Computed values

1. Na6Si3OS8 in P2_1/c: HSE06 ΔHf -1.3 eV per atom
2. zinc-blende InP in F-43m: AM05 atomic volume 26 Å³/atom; vs measured: volume 25.03 Å³/atom (diffraction)